[r²SCAN+U] Ac2CuO4 (space group P4/nmm): average volume per atom = 15.3 Å³/atom
[DFT (r2SCAN)] trigonal Li2NiGa3 (space group P-3m1): average volume per atom = 13.1 Å³/atom
[DFT (r2SCAN)] tetragonal Na3NdBi (space group P4/nmm): average volume per atom = 39.4 Å³/atom
[r²SCAN+rVV10] rhombohedral Li4ZnP2 (space group R3m): average volume per atom = 14.0 Å³/atom
[DFT (r2SCAN)] Al2O3 (space group P-3m1): average volume per atom = 10.1 Å³/atom [measured: Al2O3 (R-3c): volume 8.47 Å³/atom (diffraction)]
[DFT (r2SCAN)] orthorhombic scandia (space group Pna21): average volume per atom = 12.3 Å³/atom [measured: Sc2O3 (Ia-3): volume 11.89 Å³/atom (296 K, diffraction)]
[r²SCAN+rVV10] orthorhombic molybdenum(VI) oxide (space group Ama2): average volume per atom = 15.1 Å³/atom [measured: MoO3 (Pnma): volume 12.69 Å³/atom (diffraction)]
[DFT (r2SCAN)] PbNb2O6 (space group P-3): average volume per atom = 14.5 Å³/atom [measured: PbNb2O6 (R3m): volume 13.62 Å³/atom (diffraction)]
[DFT (r2SCAN)] trigonal MgIr2Sn2 (space group P-3m1): average volume per atom = 18.8 Å³/atom
[DFT (PBEsol)] rhombohedral silica (space group R32): average volume per atom = 16.1 Å³/atom [measured: SiO2 (P3221): volume 12.56 Å³/atom (298 K, diffraction)]
[r²SCAN+rVV10] CuSbTe2 (space group Pnma): average volume per atom = 28.6 Å³/atom
[DFT (r2SCAN)] tetragonal Ba2WO4 (space group I4/mmm): average volume per atom = 15.7 Å³/atom
[DFT (r2SCAN)] cubic Li2TlAl (space group F-43m): average volume per atom = 18.0 Å³/atom
[r²SCAN+rVV10] trigonal ZnSi3SbAs (space group P-3m1): average volume per atom = 23.2 Å³/atom
[hybrid DFT (HSE06)] GaAl3As4 (space group Pmn21): average volume per atom = 22.9 Å³/atom
[r²SCAN+rVV10] orthorhombic KAl2GeAs (space group Pnma): average volume per atom = 23.3 Å³/atom
[hybrid DFT (HSE06)] monoclinic Al4SeS5 (space group C2): average volume per atom = 17.6 Å³/atom
[r²SCAN+rVV10] rhombohedral PbGeTeSe (space group R3m): average volume per atom = 28.3 Å³/atom
[HSE06+D3] trigonal Ge2Sb2TeSe2S2 (space group P-3m1): average volume per atom = 23.5 Å³/atom
[DFT (r2SCAN)] KBaTiTaO6 (space group R3m): average volume per atom = 12.9 Å³/atom
[DFT (r2SCAN)] Na2Mo2O7 (space group Cmce): average volume per atom = 14.2 Å³/atom
[DFT (r2SCAN)] monoclinic Gd2Fe3Ni7 (space group P2/m): average volume per atom = 14.0 Å³/atom
[r²SCAN+U] trigonal Lu3Cu6ScIn2O12 (space group P-31m): average volume per atom = 13.9 Å³/atom
[DFT (r2SCAN)] tetragonal Li2HgSiO4 (space group I-42m): average volume per atom = 11.1 Å³/atom
[DFT (r2SCAN)] tetragonal NaZrSb (space group P4/nmm): average volume per atom = 27.4 Å³/atom
[r²SCAN+rVV10] cubic Cd3Sn (space group Pm-3m): average volume per atom = 22.9 Å³/atom
[r²SCAN+rVV10] trigonal IrPdPt (space group P-3m1): average volume per atom = 14.6 Å³/atom
[DFT (r2SCAN)] cubic Sc2IrPt (space group Fm-3m): average volume per atom = 17.1 Å³/atom
[r²SCAN+U] rhombohedral TiV2O7 (space group R-3): average volume per atom = 15.6 Å³/atom
[r²SCAN+rVV10] trigonal Li2MgSi4Se2S2 (space group P-3m1): average volume per atom = 20.1 Å³/atom
[DFT (r2SCAN)] rhombohedral Re3H (space group R-3c): average volume per atom = 11.4 Å³/atom
[HSE06+D3] Bi6Sb3As (space group R3m): average volume per atom = 30.4 Å³/atom